DFT results

| Compound | Symmetry | System | Functional | Remark | Result | experiment |
|---|---|---|---|---|---|---|
| NbIr | P4/mmm, no. 123 | - | PET-OMAD-S (machine-learned potential) | - | mean atomic volume 15.6 A^3/atom | volume 15.65 Å³/atom (diffraction) |
| YSc3Al3N7 | Cm, no. 8 | neutral Vac_Al (site 3 of 3), supercell size: 42 atoms | TASK | doubtful: the moment doesn't fit the electron count, so bands are partly filled on this k-mesh | net magnetic moment of the simulation cell (spin only) 2.007 μB; maximum atom-resolved spin moment 0.530 μB | - |
| K8BC7 | P2, no. 3 | dopants far apart | HSE06 hybrid DFT | - | lattice parameter a 9.147 Å; b lattice parameter 10.83 Å; cell length c 9.144 Å; minimum B–B separation 5.353 Å | - |
| Na4NiTeO6 | P-1 | neutral Na vacancy (site 1 of 5), 48-atom cell, from the pure elements | r2SCAN+rVV10 | doubtful: it includes the strain energy of another functional's geometry | energy of formation 3.33 eV | - |
| Sn2OF5 | C2/m, no. 12 | S_O, substituted fraction x = 1/4 | AM05 | doubtful: it includes the strain energy of another functional's geometry | energy of substitution 2.57 eV | - |
| SrMnF5 | C2/c, no. 15 | S_F (site 1 of 3), substituted fraction x = 1/20 | HSE06 hybrid DFT | not the ground state | theoretical largest gap near E_F 2.006 eV; theoretical HOMO-LUMO gap 2.006 eV; net magnetic moment of the simulation cell (spin only) 15 μB; maximum atom-resolved spin moment 3.441 μB | - |
| Y2Ir4CuP3 | P-4m2, no. 115 | neutral Vac_P (4-fold site), 40-atom supercell, elemental reference states | vdW-DF-cx | doubtful: it includes the strain energy of another functional's geometry | energy of formation 3.53 eV | - |
| BaSbAs (11-20) | P3m1, no. 156 | 12.0 Å thick film | r2SCAN+SOC | - | work function φ 3.20 eV | - |
| NiCu5 (10-10) | P-3m1, no. 164 | 6.5 Å thick film | HSE06 hybrid DFT | - | theoretical bandgap energy 0.00 eV | - |
| Ta5B2Si | Fmmm, no. 69 | In_Si, substituted fraction x = 1/4 | HSE06 hybrid DFT | - | density of states N(E) averaged over approximately E_F ± 0.4 eV 0.280 states/eV per atom | - |
| IrPt3 | Pm-3m, no. 221 | Rh_Ir, substituted fraction x = 1/8 | HSE06 hybrid DFT | doubtful: it includes the strain energy of another functional's geometry | energy of substitution -0.45 eV | - |
| Cu8Sb (110) | I4/mmm, no. 139 | 11.0 Å thick film | DFT (PBEsol) | - | work function φ 4.69 eV | - |
| MoCo2Ni | I4/mmm, no. 139 | neutral Vac_Ni, 32-atom supercell, elemental reference states | r2SCAN meta-GGA | doubtful: the cells may differ in a second way, such as a distortion that only some of them made, so their differences needn't come from the stated change | energy of formation 1.68 eV | - |
| TaCu2Al | P4mm, no. 99 | - | DFT-LDA | doubtful: it includes the strain energy of another functional's geometry | ΔE_f -0.12 eV per atom | - |
| Na3GaI4 | I4/mmm, no. 139 | - | HSE06 hybrid DFT | - | theoretical largest gap near E_F 2.768 eV; theoretical HOMO-LUMO gap 2.768 eV | - |
| YScPd (001) | Pnma, no. 62 | 12.5 Å thick film | WC | - | density of states N(E) averaged over approximately E_F ± 0.2 eV 1.246 states/eV per atom | - |
| Au5Cu3Sn8 | P3m1, no. 156 | - | r2SCAN+SOC | - | density of states N(E) averaged over approximately E_F ± 0.4 eV 0.329 states/eV per atom | - |
| Fe12GaSn | P2/m, no. 10 | - | r2SCAN meta-GGA | - | density ρ 8.206 g/cm^3; average nearest-neighbor distance 2.429 Å; lattice parameter a 6.346 Å; b lattice parameter 4.121 Å; cell length c 7.160 Å; β (conventional cell) 111.9 degrees | - |
| Sn2PtS3Se3 | P3m1, no. 156 | Sb_Sn (site 2 of 2), substituted fraction x = 1/8 | optPBE-vdW | doubtful: the moment doesn't fit the electron count, so bands are partly filled on this k-mesh | theoretical HOMO-LUMO gap 0.000 eV | - |
| V5W3Sn | Imm2, no. 44 | - | PET-OMAD-S (machine-learned potential) | - | Hill shear modulus 62.92 GPa; isotropic Young's modulus in the Voigt–Reuss–Hill (VRH) scheme 170.6 GPa; frequency of the highest optical mode at Γ in the computed cell 325.4 cm^-1; alloy formation enthalpy from the I4/mmm parent compounds V8Sn and W8Sn -26.24 meV/atom; isotropic Poisson ratio (VRH) 0.356; v_L (polycrystal) 4.928 km s⁻¹ | - |
| Ba2CaS3 (100) | Immm, no. 71 | 8.6 Å thick film | DFT (PBEsol) | - | ionisation energy 4.00 eV | - |
| Te4O9 | R-3, no. 148 | Pb_Te (6-fold site), substituted fraction x = 1/8 | HSE06+D3(BJ) | - | theoretical largest gap near E_F 2.002 eV; theoretical HOMO-LUMO gap 0.353 eV; net magnetic moment of the simulation cell (spin only) 2 μB; maximum atom-resolved spin moment 0.215 μB | - |
| ordered W1.5Mo1.5Ni | P4mm, no. 99 | - | HSE03 | - | density of states N(E) averaged over approximately E_F ± 0.4 eV 0.703 states/eV per atom | - |
| GaGeSb | P-3m1, no. 164 | - | HSE06 hybrid DFT | - | density of states N(E) averaged over approximately E_F ± 0.4 eV 0.052 states/eV per atom | - |